According to PBE+D3, monoclinic Li$_{2}$N$_{2}$S$_{3}$O$_{3}$ (C2) (uniaxial [100] strain of +1%) has a V/N of 13.8 Å3/atom.
At the r²SCAN+D3(BJ)-ATM level, NbWHf2O8 (No. 8) shows a V/N of 12.9 Å3/atom.
At the DFT-PBEsol level, tetragonal CaCd$_{2}$ (I4/mmm) shows a V/N of 24.4 Å3/atom.
According to DFT-PBE, wurtzite AlAs (P63mc) has a V/N of 23.6 Å3/atom. Experiment gives AlAs (F-43m) a volume of 22.67 Å³/atom (diffraction).